Simulation summary

IrCr6Si [No. 200] was studied in r²SCAN, where its maximum on-site magnetic moment equals 2.19 Bohr magnetons, its saturation magnetization equals 0.00 T, its absolute value of the spin polarization at E_F equals 0.0 % and its min(E_non-FM) − E_FM equals -83 meV per magnetic atom.
Within r²SCAN, PaAu2Cd [Fm-3m] (remark: the magnetic order is undecided) is found to have a maximum on-site magnetic moment of 0.58 Bohr magnetons, a saturation magnetization of 0.00 T, an absolute value of the spin polarization at E_F of 0.0 % and a min(E_non-FM) − E_FM of -2 meV per magnetic atom.
Within r²SCAN, RuSc3Y3Te2 [No. 189] is found to have a maximum on-site magnetic moment of 0.13 Bohr magnetons, a saturation magnetization of 0.04 T, an absolute value of the spin polarization at E_F of 10 % and a min(E_non-FM) − E_FM of 6 meV per magnetic atom.
Within r²SCAN, CrThB4 [No. 55] is found to have a maximum on-site magnetic moment of 1.46 Bohr magnetons, a saturation magnetization of 0.00 T, an absolute value of the spin polarization at E_F of 0.0 % and a min(E_non-FM) − E_FM of -10 meV per magnetic atom.
Zr4TiTc4 [I4/mmm] was studied in r²SCAN (remark: the magnetic order is undecided), where its maximum on-site magnetic moment equals 0.22 Bohr magnetons, its saturation magnetization equals 0.00 T, its absolute value of the spin polarization at E_F equals 0.0 % and its min(E_non-FM) − E_FM equals -1.7 meV per magnetic atom.
Within r²SCAN, BiMn2BaSb [No. 63] is found to have a maximum on-site magnetic moment of 4.20 Bohr magnetons, a saturation magnetization of 0.00 T and a min(E_non-FM) − E_FM of -280 meV per magnetic atom.
TiV2Re [Fm-3m] was studied in r²SCAN, where its maximum on-site magnetic moment equals 0.62 Bohr magnetons, its saturation magnetization equals 0.35 T, its absolute value of the spin polarization at E_F equals 49 % and its min(E_non-FM) − E_FM equals 14 meV per magnetic atom.
Within HSE06, ULiSiO5 [No. 9] is found to have a maximum on-site magnetic moment of 0.87 Bohr magnetons, a saturation magnetization of 0.00 T and a min(E_non-FM) − E_FM of -2 meV per magnetic atom.
Within r2SCAN+rVV10, RbFeSeS [Immm] is found to have a maximum on-site magnetic moment of 3.23 Bohr magnetons and a saturation magnetization of 0.00 T.
Within r²SCAN, Al2DyLa5 [No. 38] (remark: 4f moments left out; the magnetic order is undecided) is found to have a maximum on-site magnetic moment of 0.06 Bohr magnetons, a saturation magnetization of 0.02 T, an absolute value of the spin polarization at E_F of 1 % and a min(E_non-FM) − E_FM of 1 meV per magnetic atom.
Within r²SCAN, AgMnAs [No. 129] is found to have a maximum on-site magnetic moment of 4.00 Bohr magnetons, a saturation magnetization of 0.00 T and a min(E_non-FM) − E_FM of -374.3 meV per magnetic atom.
MoCs2Cl6 [No. 139] was studied in r2SCAN+rVV10, where its maximum on-site magnetic moment equals 1.34 Bohr magnetons and its saturation magnetization equals 0.00 T.
Within r²SCAN, Ni2La [No. 191] is found to have a maximum on-site magnetic moment of 0.42 Bohr magnetons, a saturation magnetization of 0.00 T, an absolute value of the spin polarization at E_F of 0.0 % and a min(E_non-FM) − E_FM of -5.7 meV per magnetic atom.
Within r²SCAN, Ti6CuAl [Pm-3] is found to have a maximum on-site magnetic moment of 0.07 Bohr magnetons, a saturation magnetization of 0.06 T, an absolute value of the spin polarization at E_F of 17 % and a min(E_non-FM) − E_FM of 2 meV per magnetic atom.
NiBaH3 [No. 221] was studied in r²SCAN (remark: the magnetic order is undecided), where its maximum on-site magnetic moment equals 0.14 Bohr magnetons, its saturation magnetization equals 0.04 T, its absolute value of the spin polarization at E_F equals 8 % and its min(E_non-FM) − E_FM equals 3 meV per magnetic atom.
Within r2SCAN+U, MoCrZnO4 [No. 74] is found to have a maximum on-site magnetic moment of 2.45 Bohr magnetons, a saturation magnetization of 0.00 T and a min(E_non-FM) − E_FM of -131 meV per magnetic atom.
TiCoNiBe3 [P-6m2] was studied in r²SCAN (remark: the magnetic order is undecided), where its maximum on-site magnetic moment equals 0.29 Bohr magnetons, its saturation magnetization equals 0.13 T, its absolute value of the spin polarization at E_F equals 10 % and its min(E_non-FM) − E_FM equals 0.0 meV per magnetic atom.
Ti3Te4 [C2/m] was studied in r2SCAN+rVV10 (remark: the magnetic order is undecided), where its maximum on-site magnetic moment equals 1.06 Bohr magnetons, its saturation magnetization equals 0.02 T and its absolute value of the spin polarization at E_F equals 28 %.
Within r²SCAN, SnMn3H [No. 221] is found to have a maximum on-site magnetic moment of 3.18 Bohr magnetons, a saturation magnetization of 0.00 T, an absolute value of the spin polarization at E_F of 0.0 % and a min(E_non-FM) − E_FM of -91 meV per magnetic atom.
cubic double perovskite OsMgBa2O6 was studied in r²SCAN, where its maximum on-site magnetic moment equals 0.89 Bohr magnetons, its saturation magnetization equals 0.18 T, its absolute value of the spin polarization at E_F equals 100 % and its min(E_non-FM) − E_FM equals 18 meV per magnetic atom.
Within r²SCAN, Ag2Ba3 [No. 65] is found to have a maximum on-site magnetic moment of 0.13 Bohr magnetons, a saturation magnetization of 0.05 T, an absolute value of the spin polarization at E_F of 6 % and a min(E_non-FM) − E_FM of 34 meV per magnetic atom.
CoLi2P2 [No. 115] was studied in r²SCAN (remark: the magnetic order is undecided), where its maximum on-site magnetic moment equals 0.37 Bohr magnetons, its saturation magnetization equals 0.09 T, its absolute value of the spin polarization at E_F equals 2 % and its min(E_non-FM) − E_FM equals 0.1 meV per magnetic atom.
Within r²SCAN, ReLaH9 [No. 187] is found to have a maximum on-site magnetic moment of 0.13 Bohr magnetons, a saturation magnetization of 0.10 T, an absolute value of the spin polarization at E_F of 27 % and a min(E_non-FM) − E_FM of 13 meV per magnetic atom.
Within r²SCAN, epsilon-Fe2N (remark: the magnetic order is undecided) is found to have a maximum on-site magnetic moment of 2.66 Bohr magnetons, a saturation magnetization of 0.73 T, an absolute value of the spin polarization at E_F of 7 % and a min(E_non-FM) − E_FM of -15 meV per magnetic atom. In experiments on Fe2N (Pbcn), the ordered moment is 0.06 μB (for Fe, average moment per Fe). In experiments on Fe2N (ζ, Pbcn), the saturation moment per atom is 0.033 μB.